Computed values

1. La2TiNbGe2 (space group No. 115), +2% biaxial strain in the (001) plane, other dimensions held: DFT-r2SCAN density of states within about 0.2 eV of the Fermi energy 0.843 states/eV per atom, E_strain 10.27 meV atom⁻¹, average of the two in-plane principal stresses (tension taken as positive) 3.301 GPa
2. BeCdGe2Bi4 (space group No. 82): DFT-PBEsol elastic constant C33 61.17 GPa, elastic constant C44 22.69 GPa, Poisson's ratio from the Hill-averaged bulk and shear moduli 0.325, longitudinal wave velocity of the polycrystalline aggregate 3.001 km/s, polycrystalline transverse sound velocity 1.528 km/s, ΘD (elastic) 162.6 K
3. AgCuHgGeSe4 (space group No. 82): DFT-r2SCAN (remark: doubtful) lattice thermal conductivity perpendicular to the c axis at 300 K 0.823 W/(m·K)
4. BaInGaTe4 (space group No. 111): DFT-PBEsol elastic constant C13 13.73 GPa, elastic constant C33 54.81 GPa, elastic constant C44 12.35 GPa, Poisson's ratio from the Hill-averaged bulk and shear moduli 0.267, longitudinal wave velocity of the polycrystalline aggregate 2.689 km/s, polycrystalline transverse sound velocity 1.517 km/s
5. Ca5Te3SSe (space group Cm): DFT-HSE06 formation energy from the elements -1.98 eV atom⁻¹
6. WZnAl2 (space group I-4m2), at 10 GPa: DFT-HSE06 (remark: without LO-TO splitting) highest-frequency Γ mode without LO–TO splitting 394 cm⁻¹
7. Li2O (space group No. 136): r2SCAN+D3(BJ)-ATM static dielectric constant ε0 7.2 [observed: Li2O (Fm-3m): static permittivity = 8.1 (single crystal, 298 K)]
8. ZrPdAuZn (space group F-43m): AM05 formation energy from the elements -0.56 eV atom⁻¹
9. S (space group No. 67), at 1.5 GPa: rVV10 (remark: without LO-TO splitting) highest-frequency Γ mode without LO–TO splitting 706 cm⁻¹ [observed: S (orthorhombic (rhombic), Fddd) at ambient pressure: highest zone-centre phonon = 477 cm⁻¹ (100 K, Raman-active Ag internal mode, Raman scattering)]
10. NbZr2TiN4 (space group No. 25): SevenNet-l3i5 (machine-learned potential) cell volume per atom 11.2 Å³ per atom
11. ordered Sn0.25Si0.25Ge0.5 (space group No. 156): PET-MAD-S 1.6 (machine-learned potential) cell volume per atom 25.1 Å³ per atom
12. antiperovskite Mg3NAs (space group Pm-3m): DFT (LDA) cell volume per atom 14.4 Å³ per atom
13. Cu3Au-type Ni3Sn, -0.8% uniaxial strain along [001]: HISS cell volume per atom 12.3 Å³ per atom [observed: unstrained Ni3Sn (Pm-3m): volume = 13.03 Å³/atom (diffraction)]
14. In2Al2NSb3 (space group Pmm2): r2SCAN+SOC density of states within about 0.4 eV of the Fermi energy 0.148 states/eV per atom
15. B3PN2 (space group No. 63): rVV10 (remark: doubtful: the cell and its end members may not have kept one structure) ΔH_mix relative to BN (P63/mmc) and BP (P63/mmc) 262.0 meV atom⁻¹
16. ScGaAl2N4 (space group No. 65): WC theoretical Eg^dir 2.172 eV
17. NaAlSe2 (space group No. 15), -1.6% biaxial strain in the (001) plane: DFT-PBEsol lowest Γ-point phonon frequency excluding acoustic modes (imaginary reported as negative) 65.97 cm⁻¹
18. Ta2WB2 (space group P4/mbm): HISS+SOC theoretical E_gap 0.00 eV
19. WPd2 (space group No. 139): SCAN (remark: doubtful: it includes the strain energy of another functional's geometry) formation energy from the elements 0.11 eV atom⁻¹
20. cubic AlAs, at 4.5 GPa: DFT-PBEsol bulk modulus B0 91 GPa [observed: AlAs (zincblende, F-43m) at ambient pressure: bulk modulus = 77 GPa]
21. Hf2Ta2CN2 (space group No. 44): PET-OMat-S (machine-learned potential) cell volume per atom 12.8 Å³ per atom
22. ZrIrP (space group No. 216): DFT (LDA) lowest Γ-point phonon frequency excluding acoustic modes (imaginary reported as negative) 211.6 cm⁻¹
23. YNbSn (space group No. 129): LAK density of states within about 0.2 eV of the Fermi energy 0.972 states/eV per atom
24. Sr2AlAsO6 (space group No. 225): SCAN0 theoretical E_gap 4.77 eV
25. LiSb3O4F2 (space group No. 38): r2SCAN+D4 theoretical Eg^dir 3.073 eV
26. Be2AsN3 (space group No. 36), at 10 GPa: DD-RSH-CAM theoretical E_gap 6.14 eV
27. NaLi2LaSb2 (space group No. 164): DFT (LDA) theoretical Eg^dir 0.892 eV
28. FeRhCoSi (space group No. 216), +2% uniaxial strain along [001]: HSE12s net spin moment 1.50 Bohr magnetons per atom
29. Cs3NbSeTe3 (space group R3m): HLE17 theoretical E_gap 1.66 eV
30. LaAuOS (space group No. 129): DFT-r2SCAN crystallographic density Dx 8.558 g/cm^3, nearest-neighbor distance averaged over all atoms 2.546 Å, a-axis length 4.062 Å, c-axis length 9.031 Å, average distance from the Au site to its 4 nearest neighbors 2.714 Å
31. beta-As2Te3 (space group R-3m), -0.8% biaxial strain in the (0001) plane: PET-OMAD-S+D3(BJ) (machine-learned potential) cell volume per atom 25.3 Å³ per atom [observed: unstrained As2Te3 (C2/m): volume = 28.45 Å³/atom (diffraction)]
32. MgTe (space group R3m), +1% biaxial strain in the (0001) plane: DFT-PBEsol E_strain 1.222 meV atom⁻¹, average of the two in-plane principal stresses (tension taken as positive) 0.584 GPa